{"compound": "MgLu2TiO6", "space_group": "P4/mmm", "method": "PBEsol", "frequency of the lowest Γ-point optical mode (negative values denote imaginary frequencies) [cm-1]": -182.7}
{"compound": "GeTiO4", "space_group": "P-3m1", "system": "uniaxial strain ∥ [11-20]: +2.25%, transverse dimensions constant", "method": "PBEsol", "energy difference ΔE with respect to the unstrained lattice [meV/atom]": 4.528, "stress along the uniaxial loading direction (positive for tension) [GPa]": 2.956}
{"compound": "YScN2", "space_group": "C2/m", "method": "PET-OMAD-S (machine-learned potential)", "Voigt–Reuss–Hill shear modulus [GPa]": 131.6, "VRH Young's modulus [GPa]": 314.1}
{"compound": "MgAl2O4", "space_group": "R3m", "system": "-0.5% (0001) biaxial strain", "method": "PBE", "V/N [Å3/atom]": 9.6, "experiment": "unstrained MgAl2O4 (Fd-3m): volume 9.42 Å³/atom (diffraction)"}
{"compound": "TiW4", "space_group": "C2/m", "method": "EAM (force field)", "Voigt–Reuss–Hill shear modulus [GPa]": 124.3, "VRH Young's modulus [GPa]": 318.1, "Poisson's ratio from the Hill-averaged bulk and shear moduli": 0.280, "longitudinal wave speed cL in a polycrystal [km/s]": 5.037, "transverse acoustic velocity vT in polycrystalline form [km/s]": 2.786, "elastic-constant Debye temperature TD [K]": 364.9}
{"compound": "Ag2SeP", "space_group": "R-3m", "method": "PBEsol", "electronic density of states near the Fermi level (within about 0.2 eV) [states/eV per atom]": 0.501, "mean magnitude of the group velocity on the Fermi surface [10⁵ m/s]": 7.239}
{"compound": "In", "space_group": "R-3m", "method": "PBE", "electronic density of states near the Fermi level (within about 0.4 eV) [states/eV per atom]": 0.464, "maximum zone-centre phonon frequency ω_max of the modelled cell [cm-1]": 122.9}
{"compound": "high quartz (SiO2)", "system": "P = 10 GPa", "method": "PET-MAD-S 1.6 (machine-learned potential)", "V/N [Å3/atom]": 12.8, "experiment": "SiO2 (P6222) at ambient pressure: volume 13.23 Å³/atom (diffraction)"}
{"compound": "Cs6ZnSnSe6", "space_group": "Cm", "method": "PBEsol", "V/N [Å3/atom]": 39.5}
{"compound": "Na2TaNbO6", "space_group": "Pmm2", "system": "P = 3 GPa", "method": "PBEsol", "theoretical Eg^dir [eV]": 2.112}
{"compound": "HfWSiPd", "space_group": "Pmmm", "system": "P = 2.5 GPa", "method": "PBE", "electronic density of states near the Fermi level (within about 0.2 eV) [states/eV per atom]": 0.551}
{"compound": "MoSeTe", "space_group": "P3m1", "system": "+0.75% biaxial strain in the (0001) plane", "method": "rev-vdW-DF2", "lattice parameter along the a axis [Å]": 3.449, "c-axis lattice parameter [Å]": 27.05, "D_calc [g/cm³]": 7.213, "⟨dNN⟩ [Å]": 2.632, "shortest center-to-vertex distance in the Te coordination polyhedron [Å]": 2.721, "d_max from Te to its first coordination shell [Å]": 2.732}
{"compound": "Sr2SCl2", "space_group": "Ibam", "method": "HSE06@PBE", "theoretical VBM–CBM gap [eV]": 4.16}
{"compound": "CoRu", "space_group": "R-3m", "system": "in the CoFe lattice", "method": "PBEsol", "mean magnitude of the group velocity on the Fermi surface [10⁵ m/s]": 4.725, "maximum atom-resolved spin moment [μ_B]": 0.000}
{"compound": "Ga3Sc2AlPN5", "space_group": "P3", "system": "+3% (11-20) biaxial strain", "method": "MACE-MPA-0+D3(BJ) (machine-learned potential)", "energy difference ΔE with respect to the unstrained lattice [meV/atom]": 13.78, "average in-plane normal stress (+ tensile, − compressive) [GPa]": 5.538}
{"compound": "HfZr3N4", "space_group": "Pm-3m", "method": "r2SCAN+SOC", "electronic density of states near the Fermi level (within about 0.2 eV) [states/eV per atom]": 0.308}
{"compound": "Sc4SeTe5", "space_group": "Cm", "method": "r2SCAN", "remark": "doubtful: it includes the strain energy of another functional's geometry", "enthalpy of formation [eV/atom]": -1.33}
{"compound": "MoSSe", "space_group": "P3m1", "method": "LDA", "V/N [Å3/atom]": 17.8}
{"compound": "Cd2ZnF6", "space_group": "Immm", "system": "P = 12 GPa", "method": "PBEsol", "remark": "doubtful", "directional harmonic mean hole mass ⟨1/mh*⟩⁻¹ [m_0]": 3.456}
{"compound": "In3As2Sb", "space_group": "I-4m2", "method": "PET-MAD-S 1.6 (machine-learned potential)", "elastic stiffness constant C44 [GPa]": 32.16, "Poisson's ratio from the Hill-averaged bulk and shear moduli": 0.301, "empirically estimated Vickers hardness [GPa]": 3.531, "longitudinal wave speed cL in a polycrystal [km/s]": 3.831, "transverse acoustic velocity vT in polycrystalline form [km/s]": 2.045, "elastic-constant Debye temperature TD [K]": 217.7}
{"compound": "Ga4TeSe3", "space_group": "P3m1", "system": "+2.4% (0001) biaxial strain", "method": "PBE+D3(BJ)", "lattice parameter along the a axis [Å]": 3.949, "c-axis lattice parameter [Å]": 15.70, "D_calc [g/cm³]": 5.038, "⟨dNN⟩ [Å]": 2.502, "shortest center-to-vertex distance in the Ga coordination polyhedron [Å]": 2.443, "d_max from Ga to its first coordination shell [Å]": 2.641}
{"compound": "YAl3O6", "space_group": "R3", "system": "uniaxially strained by -1.2% along [0001]", "method": "LDA", "frequency of the lowest Γ-point optical mode (negative values denote imaginary frequencies) [cm-1]": 164.1}
{"compound": "trigonal GeSb4Te7", "system": "-1% (0001) biaxial strain", "method": "LDA", "V/N [Å3/atom]": 30.0}
{"compound": "Au2WS4", "space_group": "P-42m", "system": "+3% uniaxial strain along [110]", "method": "GW (G₀W₀@PBEsol)", "theoretical Eg^dir [eV]": 1.768}
{"compound": "BaSrCd4Si4", "space_group": "Cm", "system": "+1% (001) biaxial strain", "method": "PBEsol", "remark": "doubtful", "electronic density of states near the Fermi level (within about 0.2 eV) [states/eV per atom]": 0.323}
{"compound": "K5AuPBi", "space_group": "P63mc", "method": "PBE", "electron effective mass m* [m_0]": 0.22}
{"compound": "cubic Cs2AgSbCl6", "system": "uniaxially strained by -1% along [001]", "method": "PBE", "V/N [Å3/atom]": 31.8, "experiment": "unstrained Cs2AgSbCl6 (Fm-3m): volume 30.32 Å³/atom (213 K, diffraction)"}
{"compound": "TlAuSnF6", "space_group": "P3m1", "method": "MS2", "remark": "doubtful: it includes the strain energy of another functional's geometry", "enthalpy of formation [eV/atom]": -1.67}
{"compound": "hcp Ir", "space_group": "P63/mmc", "method": "r2SCAN", "remark": "without LO-TO splitting", "highest optical phonon frequency at Γ [cm-1]": 198}
{"compound": "HfSi2N4", "space_group": "Pm", "method": "WC", "remark": "doubtful: it includes the strain energy of another functional's geometry", "enthalpy of formation [eV/atom]": -1.33}
{"compound": "cubic BAs", "space_group": "F-43m", "method": "PBE", "static dielectric constant κ": 9.9}
{"compound": "AuCuSn2", "space_group": "Imm2", "system": "+3% (100) biaxial strain", "method": "PBE", "d_max from Au to its first coordination shell [Å]": 2.944, "perpendicular strain ε⊥ along the (100) normal [%]": -3.381}